DFT results

When spinel-type potassium tetracyanocadmate is calculated with DFT-PBEsol, the cell volume per atom is 23.9 Å^3/atom. When it is measured, the volume is 24.06 Å³/atom (diffraction).
We ran PBE+D3 on W5B21 in P63/m and found that its G_iso is 254 GPa, its polycrystalline Young's modulus E is 593 GPa and its ν (polycrystalline) is 0.165.
We ran DFT-PBEsol on In2BP3O12 in P63/m and found that its a-axis length is 8.225 Å and its length of lattice vector c is 7.806 Å. Experimentally, In2BP3O12 (P63/m) has a = 8.17, c = 7.737 Å (293 K, diffraction).
We ran BEEF-vdW on caesium carbonate (Cs2CO3) in P21/c and found that its cell volume per atom is 22.9 Å^3/atom. In experiments on it, the volume is 21.21 Å³/atom (diffraction).
We ran vdW-DF2 on V4GaS8 in F-43m and found that its ΔHf is -1.00 eV atom⁻¹.
When Co2Sc in Fd-3m is calculated with DFT-r2SCAN, the net magnetic moment μ is 0.70 μB/atom.
We ran RPBE on filled skutterudite Os4LaSb12 and found that its cell volume per atom is 25.1 Å^3/atom.
When LiBH4 in Pnma is calculated with DFT-PBEsol, the ΔHf is -0.34 eV atom⁻¹. In experiments on it, the formation enthalpy is -44.6 kcal/mol (single crystal, 298 K).
When Tl2Hg3Te4 in C2/c is calculated with revTPSS, the computed E_gap is 0.68 eV. In experiments on it, the optical gap is 0.9 eV (at an unstated temperature).
When PrFe4P12 in Im-3 is calculated with DFT-r2SCAN, the ΔHf is -0.54 eV atom⁻¹.
We ran HSEsol on LGSe (LiGaSe2) in Pna21 and found that its a-axis length is 6.815 Å, its cell length b is 8.215 Å and its length of lattice vector c is 6.523 Å. In the lab, it shows a = 6.832, b = 8.237, c = 6.535 Å (diffraction, on the paper's own axes).
We ran PBE0 on delafossite cuprous chromite and found that its cell volume per atom is 10.9 Å^3/atom. As measured, it has a volume of 10.91 Å³/atom (diffraction).
We ran r2SCANh on powellite (calcium molybdate) (remark: the highest polar mode's) and found that its Γ-point TO mode frequency is 811 cm-1.
We ran r2SCAN+D3 on Cd12Ge17B8O58 in P-4 and found that its ΔHf is -1.92 eV atom⁻¹.
We ran PBE0 on diiron arsenide (Fe2As) in P4/nmm and found that its ΔHf is -0.09 eV atom⁻¹.
When NaLuS2 in R-3m is calculated with PBE0, the computed smallest valence-to-conduction band separation at the same k-point is 5.07 eV.
We ran LC-ωPBE on strontium thiogallate (SrGa2S4) in Fddd (at the r²SCAN equilibrium geometry) and found that its computed E_gap is 8.94 eV. In the lab, it shows a band gap of 4.4 eV (orthorhombic).
We ran DFT-PBE on B1 rubidium chloride and found that its cell volume per atom is 37.6 Å^3/atom. Measurements on RbCl (Fm-3m) find a volume of 35.60 Å³/atom (diffraction).
We ran LAK on tetragonal Heusler SnFeRh2 and found that its cell volume per atom is 15.8 Å^3/atom.
When chalcopyrite cadmium tin arsenide is calculated with optB86b-vdW, the bulk elastic modulus is 51 GPa.
We ran r2SCAN+rVV10 on paraelectric antimony sulfide iodide in Pnma and found that its cohesive energy per atom is 2.82 eV atom⁻¹.
When gadolinium arsenide (GdAs) in Fm-3m is calculated with DFT-PBEsol, the cell volume per atom is 24.5 Å^3/atom. In experiments on GdAs (Fm-3m), the volume is 25.08 Å³/atom (diffraction).
When spinel tricobalt tetroxide is calculated with r2SCAN+D3 (remark: D3 may have made this false; in its own antiferromagnetic order), the net magnetic moment μ is 0.00 μB/atom.
We ran DFT-PBEsol on lanthanum tetraboride (LaB4) in P4/mbm and found that its cell volume per atom is 10.9 Å^3/atom. In experiments on it, the volume is 11.21 Å³/atom (diffraction).
We ran BLYP on zinc chromite (ZnCr2O4) in Fd-3m and found that its a-axis length is 8.472 Å. Experimentally, it has a = 8.3 Å (spinel).
When inverse Heusler Fe2CoSi in F-43m is calculated with AM05, the a-axis length is 5.524 Å. When it is measured, a = 5.64 Å (polycrystal, 295 K, powder X-ray diffraction).
When lawrencite (iron(II) chloride) is calculated with DFT-r2SCAN, the cohesive energy per atom is 3.52 eV atom⁻¹. Measurements on FeCl2 (R-3m) find a cohesive energy of 234 kcal/mol (298 K).
We ran BLYP on bismuth zinc oxyborate (Bi2ZnB2O7) in Pba2 and found that its cell volume per atom is 13.1 Å^3/atom. Experimentally, it has a volume of 12.13 Å³/atom (293 K, diffraction).
When bismuthinite (Bi2S3) in Pnma is calculated with optB88-vdW, the ΔHf is -0.43 eV atom⁻¹. Experiment gives it a formation enthalpy of -143.1 kJ/mol (bismuthinite).
We ran revPBE+D3 on tungsten tetraboride (WB4) in P63/mmc and found that its a-axis length is 2.915 Å and its length of lattice vector c is 10.926 Å.
When Th3P4-type La3S4 is calculated with r2SCAN+D4, the net magnetic moment μ is 0.00 μB/atom.
We ran r2SCAN+D3 on ruthenium metal (Ru) and found that its elastic stiffness constant C33 is 715 GPa, its elastic stiffness constant C44 is 205 GPa and its elastic stiffness constant C66 is 213 GPa. When it is measured, the C33 is 624 GPa, the C44 is 181 GPa (hexagonal, single crystal, 298 K) and the C66 is 187.5 GPa (hcp, 300 K).